{"formula": "hexagonal Pt₂Pd", "sg": "P6₃/mmc, #194", "case": "in the PdNi₂ lattice", "xc": "DFT-PBE", "average nearest-neighbor distance [Å]": 2.453, "average distance from the Pt site to the atoms in its nearest-neighbour shell [Å]": 2.658}
{"formula": "hexagonal AlGaIn₂S₆", "sg": "P-6m2, #187", "xc": "DFT-PBE", "density [g/cm^3]": 4.012, "average nearest-neighbor distance [Å]": 2.461, "unit-cell parameter a [Å]": 4.000, "c-axis length [Å]": 15.50, "average distance from the S site to the atoms in its nearest-neighbour shell [Å]": 2.498}
{"formula": "PbSbS2Br", "sg": "C2/m", "xc": "WC", "CBM effective mass [m₀]": 0.29}
{"formula": "orthorhombic FeGd₂C₄", "sg": "Ibam, #72", "xc": "PBE+U", "unit-cell parameter a [Å]": 7.496, "b lattice parameter [Å]": 9.861, "c-axis length [Å]": 5.096}
{"formula": "tetragonal MoWO₆", "sg": "P42₁2, #90", "xc": "PET-MAD-S 1.6 (machine-learned potential)", "frequency of the lowest Γ-point optical mode (negative values denote imaginary frequencies) [cm-1]": -221.7}
{"formula": "Sb₂Se₃", "case": "two-dimensional (2D) nanosheet", "xc": "PBE+D3(BJ)", "electron affinity [eV]": 4.79}
{"formula": "orthorhombic TiHfPb₂O₆", "sg": "Pmm2, #25", "xc": "WC", "calculated lowest direct bandgap [eV]": 2.302}
{"formula": "rhombohedral Cu₂Ni₂Co", "sg": "R3m, #160", "case": "-0.5% isotropic strain within the (0001) plane", "xc": "DFT-PBEsol", "unit-cell parameter a [Å]": 2.455, "c-axis length [Å]": 30.60, "density [g/cm^3]": 9.469, "average nearest-neighbor distance [Å]": 2.439, "minimum first-shell coordination distance d_min of Cu [Å]": 2.455, "largest Cu–ligand distance in the first coordination shell [Å]": 2.520}
{"formula": "NiCr2O4", "sg": "Fd-3m", "case": "-2.25% uniaxial strain along [001], other dimensions held", "xc": "DFT-PBEsol", "electronic DOS in a window of about ±0.4 eV centered on the Fermi energy [states/eV per atom]": 0.507, "spin polarization near the Fermi level [%]": 95.97, "largest atomic spin magnetic moment [Bohr magnetons]": 2.218, "E(ε) − E(0) [meV/atom]": 3.980, "tension-positive uniaxial stress [GPa]": -5.423, "measured": "unstrained NiCr2O4 (Fddd): ordered moment = 1.83 μB (for Ni, 2 K, neutron powder diffraction)"}
{"formula": "rhombohedral TiCs₄GeCl₁₂", "sg": "R-3m, #166", "xc": "DFT-PBEsol", "remark": "doubtful", "CBM effective mass [m₀]": 2.42}
{"formula": "orthorhombic GeSi₂", "sg": "Imma, #74", "case": "at a pressure of 4.5 GPa", "xc": "DFT-PBEsol", "largest Si–ligand distance in the first coordination shell [Å]": 2.369, "relative volume change [%]": -4.611}
{"formula": "In3Cu5O4", "sg": "C2", "xc": "DFT-PBEsol", "remark": "doubtful: it includes the strain energy of another functional's geometry", "heat of formation [eV/atom]": -0.42}